Calculated properties

1. hexagonal Mo₃Ni₂O₈ (space group P6₃mc, #186): revPBE computed direct band gap 0.53 eV
2. LiGaS2 (space group Pna21): PBE formation energy from the elements -1.04 eV/atom
3. tetragonal PtS, based on the r2SCAN crystal structure: LC-ωPBE computed bandgap 6.38 eV; vs expt.: band gap 1.4 eV (powder, diffuse reflectance)
4. half-Heusler BiGdPd: r2SCANh formation energy from the elements -1.09 eV/atom
5. ZrS3 (space group P21/m): PBEsol a 5.080 Å, unit-cell edge length b 3.601 Å, lattice parameter c 9.091 Å, ∠(a, c) 97.14 degrees; vs expt.: a = 5.134, b = 3.636, c = 9.003 Å (powder XRD, on the paper's own axes)
6. NdGaO3 (space group Pnma): PBE0 (remark: the highest of several in any direction) LO(Γ) frequency 652 cm⁻¹
7. B1 CsH: optB88-vdW shear modulus (isotropic average) 7.56 GPa, Young's modulus of a randomly oriented polycrystal 18.4 GPa, Poisson's ratio of a randomly oriented polycrystal 0.219, elastic stiffness c11 28.8 GPa, elastic stiffness c12 2.0 GPa, elastic stiffness c13 2.0 GPa
8. cubic As₃Rh (space group Im3̄, #204): revTPSS bulk modulus B0 126 GPa; vs expt.: bulk modulus 130 GPa (skutterudite)
9. monoclinic AsNaS₂ (space group P2₁/c, #14), based on the r2SCAN crystal structure: G₀W₀@r2SCAN computed direct band gap 2.52 eV; vs expt.: band gap 2.23 eV
10. kesterite Cu₂GeS₄Zn: SCAN a 5.295 Å, lattice parameter c 10.514 Å; vs expt.: a = 5.342, c = 10.51 Å (X-ray diffraction)
11. triclinic CuO₄W (space group P1̄, #2): BLYP shear modulus (isotropic average) 32.2 GPa, Young's modulus of a randomly oriented polycrystal 81.7 GPa, Poisson's ratio of a randomly oriented polycrystal 0.267, elastic stiffness c11 120 GPa, elastic stiffness c12 75.3 GPa, elastic stiffness c13 69.8 GPa
12. monoclinic O₄WZn, based on the r2SCAN crystal structure: HISS computed bandgap 5.13 eV
13. monoclinic Eu₂O₆S (space group C2/c, #15): r2SCAN0 Debye temperature θD 413 K; vs expt.: Debye temperature 360 K (powder, calorimetric, common value for Y, La, Eu compounds, ±50 K)
14. monoclinic B₄C (space group Cm, #8), based on the r2SCAN crystal structure: DD-RSH-CAM computed bandgap 4.04 eV; vs expt.: B4C (icosahedral, R-3m): band gap 2.0 eV
15. c-N₄Zr₃ (space group I4̄3d, #220): SCAN formation energy from the elements -1.76 eV/atom
16. chalcopyrite CuGaS₂: optB88-vdW, under hydrostatic pressure bulk modulus B0 77 GPa; vs expt.: bulk modulus 94 GPa (chalcopyrite)